First-principles data

* Ca4PSbO in I4mm, No. 107: HSE06@PBE calculated lowest direct band-gap energy E_dir 2.187 eV
* Ga2AlN3 in P3m1, No. 156, +2.4% uniaxial strain along [0001], other dimensions held: PBEsol nearest-neighbor distance averaged over all atoms 1.935 angstrom, min. Ga–1NN distance 1.948 angstrom, d_max from Ga to its first coordination shell 1.990 angstrom
* GaS, sheet, -1.5% uniaxial strain in its plane, at right angles to a shortest lattice vector: PBEsol ionisation energy 6.28 eV
* WO3 in Cmcm, No. 63: optB88-vdW calculated band gap 0.67 eV; vs expt.: WO3 (P21/c): band gap = 2.7 eV (indirect)
* GeSiAs2O in Cc, No. 9: B3LYP calculated band gap 1.92 eV
* cubic LaAlO3 in Pm-3m: LDA (remark: doubtful: it includes the strain energy of another functional's geometry) formation energy from the elements -3.66 eV atom⁻¹; vs expt.: La2Al2O6 (R-3c): formation enthalpy = -3588 kJ/mol (298 K)
* Ca2Cd3As3 in P4mm, No. 99, on the lattice of Ca2In3As3: LDA calculated band gap 0.00 eV
* BiScO3 in R3m, No. 160: LAK (remark: doubtful: it includes the strain energy of another functional's geometry) energy difference ΔE with respect to the R3c phase 15.51 meV per atom
* 15R-SiC in R3m: PET-OMAD-S (machine-learned potential) V/N 10.4 Å^3/atom; vs expt.: SiC (P3m1): volume = 10.34 Å³/atom (diffraction)
* RbAgI2 in P-3m1, No. 164, at 2 GPa: WC (remark: without LO-TO splitting) highest Γ-point phonon frequency 112 1/cm
* alpha-Mg3Sb2: PET-MAD-S 1.6 (machine-learned potential) V/N 26.1 Å^3/atom; vs expt.: volume = 26.18 Å³/atom (diffraction)
* LaNi2P2 in I4/mmm, No. 139, +1% uniaxial strain along [110]: PBEsol calculated band gap 0.00 eV; vs expt.: unstrained LaNi2P2 (I4/mmm): band gap = 0 eV (metallic, no gap)
* Ca3Ag3PBi2 in P-6, No. 174: PBEsol calculated band gap 0.00 eV
* V3Mn3Ga2N2 in P-4m2, No. 115: vdW-DF-cx net magnetization 0.37 Bohr magnetons per atom
* ZrOSe in F-43m, No. 216: rSCAN formation energy from the elements -1.68 eV atom⁻¹
* LaY3N4 in Cmmm, -2% biaxial strain in the (001) plane: PBEsol d_max from N to its first coordination shell 2.522 angstrom, strain along the (001) plane normal 1.267 %
* BSb in F-43m: r2SCAN calculated lowest direct band-gap energy E_dir 2.851 eV
* cubic SrF2 in Fm-3m, No. 225: PBE formation energy from the elements -3.94 eV atom⁻¹; vs expt.: formation enthalpy = -1214 kJ/mol (298 K)
* γ-TiCu in P4/nmm, No. 129, +0.75% biaxial strain in the (001) plane: PBEsol (remark: doubtful) d_max from Ti to its first coordination shell 3.105 angstrom
* PtSe in P4_2/mmc, No. 131: SCAN calculated band gap 0.38 eV
* In3Ga2AlP6 in Cm, No. 8: MACE-MPA-0 (machine-learned potential) isotropic shear modulus μ (Hill approximation) 36.16 GPa, Hill-averaged Young's modulus 93.75 GPa, ν (Hill average) 0.296, calculated Vickers hardness (empirical relation) 5.461 GPa, polycrystalline longitudinal sound velocity 5.541 km s⁻¹, transverse sound velocity vt of the polycrystalline aggregate 2.982 km s⁻¹
* Mo2PS2 in R-3m, at 6 GPa: PBE+D3(BJ) relative volume change -5.951 %
* Cu2GaScO4 in P-3m1, on the lattice of Cu2GaAlO4: PBEsol calculated band gap 1.48 eV
* ordered Nb0.5Ta0.5 in P4/mmm, No. 123: PBE formation energy from the elements 0.16 eV atom⁻¹